When K2NiF4-type F4MgRb2 (I4/mmm) is calculated with r2SCAN meta-GGA, the volume is 16 Å³/atom.
We ran r2SCAN meta-GGA on Zr3MnSb5 (P63/mcm) and found that its largest atomic moment is 4.03 μB, its magnetisation is 0.00 T, its size of the spin polarisation at Fermi level is 0.0 % and its lead of parallel spins over the best other order is -9 meV per magnetic atom.
We ran r2SCAN+rVV10 on CoO3Rb2 (C2/m) and found that its magnetic moment is 0.0 μB/atom.
When As2LiTa (I-42d) is calculated with r2SCAN+rVV10, the volume is 25 Å³/atom.
When Cd(OH)2·H2O (Cm) is calculated with r2SCAN+D4, the formation energy is -1.1 eV/atom.
When F6KNi2 (P4/mmm) is calculated with r2SCAN+U, the largest atomic moment is 1.49 μB, the magnetisation is 0.30 T, the size of the spin polarisation at Fermi level is 100 % and the lead of parallel spins over the best other order is 51 meV per magnetic atom.
When Sr2TaO4 (I4/mmm) is calculated with r2SCAN meta-GGA, the magnetic moment is 0.0 μB/atom.
We ran r2SCAN meta-GGA on LiPdSi (P4/nmm) and found that its volume is 17 Å³/atom.
When AgB4S8Y (C2) is calculated with r2SCAN meta-GGA, the computed band gap is 2.2 eV.
We ran r2SCAN+rVV10 on Cl6NaRb2Tl (Fm-3m) and found that its density is 3.54 g/cm³, its energy above competing phases is 14 meV/atom and its cohesive energy is 3.07 eV/atom.
We ran r2SCAN meta-GGA on AgAl2La (Cmcm) and found that its density is 5.41 g/cm³, its cohesive energy is 3.91 eV/atom and its states at Fermi level is 0.572 per eV per atom.
We ran an independent-particle absorption spectrum (r2SCAN+rVV10, shifted to HSE06's gap) on Br7CuLiNb (C2) (gap: HSE06, wavelength: 589, thickness: 500) and found that its computed height of the onset of absorption above the band gap is 0.05 eV, its refractive index at 589 nm is 1.83 and its birefringence at 589 nm is 0.700.
We ran r2SCAN+rVV10 on h-MgO and found that its shear modulus is 67 GPa and its Young's modulus is 174 GPa. When MgO (cubic, Fm-3m) is measured, the Young's modulus is 320 GPa. When MgO (periclase, Fm-3m) is measured, the shear modulus is 130.8 GPa (298 K).
When LaNaO4V (Cmcm) is calculated with r2SCAN+U, the density is 5.18 g/cm³.
We ran r2SCAN meta-GGA on Cu4Li3NiO8 (C2/m) and found that its formation energy is -1.2 eV/atom.
When Ca3Cl8Te5Y4 (C2/m) is calculated with r2SCAN meta-GGA, the volume is 34 Å³/atom.
When Lu2S4Th (P2/m) is calculated with HSE06 hybrid DFT, the magnetic moment is 0.0 μB/atom.
When F4MnTl (C2/c) is calculated with r2SCAN meta-GGA, the formation energy is -2.6 eV/atom.
When C2TiV (I4_1/amd) is calculated with r2SCAN meta-GGA, the bulk modulus is 292 GPa.
When PbFCl-type BaFI is calculated with GLLB-SC, the computed excess of the least direct gap over the band gap in GLLB-SC is 0.00 eV.
When Lu3AlO6 (P21/c) is calculated with DFT (PBE), the magnetic moment is 0.0 μB/atom.
When BiKO2 (C2/c) is calculated with HSE06 hybrid DFT, the computed least direct gap is 2.71 eV.
When KHfTi2O6 (P21) is calculated with r2SCAN+U (remark: the magnetic order is undecided), the largest atomic moment is 0.62 μB, the magnetisation is 0.00 T and the lead of parallel spins over the best other order is 0.0 meV per magnetic atom.
When clinopyroxene Ge2NaO6V is calculated with r2SCAN+U, the volume is 12 Å³/atom. In the lab, it shows a volume of 11.60 Å³/atom (diffraction).